DFT results

[optB86b-vdW on r2SCAN geometries] Ru1 Ti1 [Pm-3m]: E_form = -0.8 eV/atom; vs experimental value: formation enthalpy -154 kJ/mol (by calorimetry)
[hybrid DFT (HSE06)] β-silicon nitride, Sb_N defect, charge -1, spin 1/2, on the N site with 3 Si at a mean 1.74 Å, about Cs symmetry, nucleus: N with 3 Si at 1.68 to 1.83 Å, 1.83 Å from the atom with the most spin, mean of 2 alike (remark: this charge is never the stable one): isotropic ¹⁴N hfcc = 58.2 MHz, dipolar hyperfine coupling T of ¹⁴N (A∥ = A_iso + 2T) = 3.75 MHz, ¹⁴N quadrupole coupling constant e²qQ/h = -1.87 MHz, electric field gradient asymmetry parameter = 0.39, net unpaired spin inside the atomic Voronoi polyhedron = 0.097 electrons, site-projected net spin of s character (PAW sphere) = 0.018 electrons
[r2SCAN+rVV10] (Zn, Hf)-codoped w-GaN with Zn on 8.33% and Hf on 8.33% of cation sites, cell and ions relaxed to zero stress, single Ga40Zn4Hf4N48 SQS cell (remark: this method missed its lab check): ε_∞,⊥ = 5.66, out-of-plane optical dielectric constant (parallel to c) = 5.88
[rev-vdW-DF2] the reaction SiCl3CH3* → CH3* + SiCl3* on Ir(111) (remark: this method missed its lab check; only an estimate, as no saddle converged): transition-state energy relative to the adsorbed reactant = 0.58 eV, energy of the activated complex relative to the reactant in the gas phase = 0.07 eV
[HSE06 on r2SCAN geometries] amorphous InGaZnO_x (In/Ga/Zn molar ratio 1/4/1), metal with a share of the trapped electrons at interstitial H (charge -1; with two electrons trapped on metals) (remark: such values missed their lab check, which had only other elements; a learned potential made the glass; some sites may ionize in a larger cell; most sites include a lasting rearrangement of the glass; most sites are probably less stable than at charge +1): mean abs(C_Q) of ¹¹⁵In over 9 sites where the atom is In = 347 MHz, ¹¹⁵In C_Q magnitude (min. of 9 In sites) = 182 MHz, largest ¹¹⁵In NMR quadrupolar coupling magnitude C_Q among 9 sites where the atom in question is indium = 517 MHz, 1σ spread in the magnitude of C_Q(¹¹⁵In) across 9 In sites = 101 MHz
[DFT (r2SCAN)] Al2O3 [R-3c], corundum-type structure, in uniaxial strain normal to (10-10), lateral lattice held: σ_true (tension, ε = 15%) = 37.8 GPa, σ_true (tension, ε = 18%) = 33.6 GPa
[transition-state theory on optB88-vdW//r2SCAN+rVV10] OH-terminated amorphous HfO2 (6.7 OH nm⁻²), pentakis(dimethylamido)tantalum adsorbed, surface cell area 1.19 nm², p = 10 Pa (remark: not checked against measurements; a lower, reacted state exists; one patch of a glass that a learned potential made): log10 of the equilibrium site occupancy (fraction of sites) by the intact molecule at 250 °C, neglecting reactions = -3.2
[ωB97M-V//r2SCAN+rVV10] alpha-cristobalite SiO2 (101) surface, single silanol coverage 4.9 /nm², reaction O-Ta(NMe2)4* + H → O-Ta(NMe2)3(NMeCH2)* + H2 (hydrogen abstraction by a radical; following O-H* + Ta(NMe2)5 → O-Ta(NMe2)4* + HNMe2; the grafted Ta is bonded to one O of the surface), 1.63 nm² surface cell (remark: not checked against measurements): adsorption energy of the reactant before it reacts (negative values mean binding) = 0.17 eV, reaction energy ΔE, separated reactants → separated products = -0.63 eV, reaction energy ΔE, separated reactants → adsorbed products (before desorption) = -0.67 eV, energy required to desorb the gaseous product = 0.04 eV